Within HSE06, CdMgTe4Zn2 in I-4 is found to have a calculated minimum vertical band gap of 2.252 eV and a directionally averaged hole effective mass (harmonic mean) of 0.277 mₑ.
Within HSE06, CdF6Mo in R-3 (remark: doubtful: it relaxed to a cell whose proportions differ from the given one's by over 8%) is found to have a calculated bandgap of 2.32 eV.
AgInLa4S8 in F-43m was studied in PBEsol, where its effective mass of electrons equals 0.21 mₑ.
O4Y2Zn in Cmcm was studied in r²SCAN, where its cell volume per atom equals 13.2 A^3/atom.
In5As2Sb3 in R3m was studied in PBEsol, where its bulk modulus equals 47 GPa.
brownmillerite-type In2O5Sr2 (+2.4% (100) biaxial strain, out-of-plane dimension fixed) was studied in PBEsol (remark: doubtful), where its direction-averaged optical dielectric constant equals 4.399 and its orientationally averaged refractive index in the long-wavelength limit equals 2.097.
HgS4Zn3 in Cm (under 2 GPa pressure) was studied in MACE-MPA-0 (machine-learned potential), where its cell volume per atom equals 21.2 A^3/atom.
Within PBEsol, Y2Sc6O in Fm-3m is found to have a bulk modulus of 51 GPa.
Ca2Pd3Sb in R-3m was studied in r2SCAN+D3(BJ), where its mean density of states in a window of roughly ±0.2 eV centred on E_F equals 0.460 states/eV per atom.
Ga2NTi6 in I4/mmm was studied in MACE-MPA-0 (machine-learned potential) (remark: doubtful), where its formation energy from the elements equals -0.71 eV per atom.
MgGeN2 in P3m1 was studied in r²SCAN, where its effective mass of electrons equals 0.16 mₑ.
Within GW (G0W0@r2SCAN), MoSTe in R3m (biaxial ε_∥ = +2%, (0001) plane) is found to have a calculated bandgap of 0.69 eV.
Within PBEsol, Fe5S4 in I4/m is found to have a formation energy from the elements of -0.47 eV per atom.
Within HSE06, RbCd2BO3Br2 in R32 is found to have a calculated bandgap of 4.05 eV.
Within HSE06, NaLiCdSnS3Se in P1 is found to have a calculated bandgap of 2.49 eV.
Within r²SCAN, CaNbNO2 in I4cm (on the lattice of SrNbNO2) is found to have a largest normal-mode wavenumber at the simulation cell's Brillouin-zone center of 915.9 cm-1.
Within RPA@r2SCAN, MoV2 in P-3m1 is found to have a formation energy from the elements of -0.09 eV per atom.
Experiment gives SrBi2O6 (P-31m) at ambient pressure an optical gap of 2.0 eV (diffuse reflectance). Within PBE0, SrBi2O6 in P-31m (at 9 GPa) is found to have a calculated bandgap of 3.67 eV.
Nb2Pt in I4/mcm was studied in HSE12, where its cell volume per atom equals 17.5 A^3/atom.
Within PET-OMat-S (machine-learned potential), monoclinic double perovskite CrO6SbSr2 in C2/m (remark: without LO-TO splitting) is found to have an ω_max(Γ) of 737 cm-1.
In2N4ScY in P2/m was studied in PET-OMat-S+D3(BJ) (machine-learned potential) (remark: without LO-TO splitting), where its ω_max(Γ) equals 592 cm-1.
CuLaZn2 in R3m was studied in rMS-RPBEl, where its calculated bandgap equals 0.00 eV.
Ca3GeN3 in R-3 was studied in PET-MAD-S 1.6 (machine-learned potential), where its elastic stiffness c44 equals 59.61 GPa, its polycrystalline Poisson's ratio ν (Hill average) equals 0.216, its polycrystalline longitudinal sound velocity equals 6.838 km s⁻¹, its isotropic aggregate V_S equals 4.117 km s⁻¹ and its Debye temperature (elastic) equals 537.3 K.
C2V3 in R-3c was studied in LDA, where its mean density of states in a window of roughly ±0.2 eV centred on E_F equals 0.674 states/eV per atom.
In the lab, Co2GaMn (Fm-3m) shows a highest zone-centre phonon of 260 cm⁻¹ (film, room-temperature infrared reflectance and transmittance). Within PET-OMat-S (machine-learned potential), full-Heusler Co2GaMn (uniaxial strain ε = +4.5% along [111]) (remark: without LO-TO splitting) is found to have an ω_max(Γ) of 260 cm-1.
Within SOGGA, AsIn4N3 in P3m1 (uniaxial strain ε = -3.6% along [0001]) (remark: doubtful) is found to have a strain-induced change in total energy of 10.23 meV/atom.
Within HSEsol, KLa2O6Ru in C2/m (remark: not the ground state) is found to have a calculated bandgap of 2.44 eV.
Experiment gives HfSe2 (1T, P-3m1) a smallest direct gap of 2.02 eV (reflectivity). HfSe2 in P63mc was studied in optB88-vdW, where its calculated minimum vertical band gap equals 1.511 eV.
In the lab, Fe4N (Pm-3m) shows an ordered moment of 3 μB (for Fe, corner site). roaldite (Fe4N) was studied in LDA, where its mean density of states in a window of roughly ±0.4 eV centred on E_F equals 0.937 states/eV per atom, its spin polarization near E_F equals -57.33 % and its maximum local spin moment equals 3.012 Bohr magnetons.
Within r²SCAN, Be2Br5ClCs2 in Cm is found to have a directionally averaged hole effective mass (harmonic mean) of 1.880 mₑ, a largest normal-mode wavenumber at the simulation cell's Brillouin-zone center of 540.1 cm-1 and an enthalpy of mixing ΔH_mix from the Cmc21 end members CsBeCl3 and CsBeBr3 of 0.538 meV/atom.
Within r²SCAN, CsFH in C2/m (under 4.5 GPa pressure) (remark: without LO-TO splitting) is found to have an ω_max(Γ) of 4165 cm-1.
Within HISS, WMoSi4 in P4/mmm is found to have a cell volume per atom of 13.1 A^3/atom.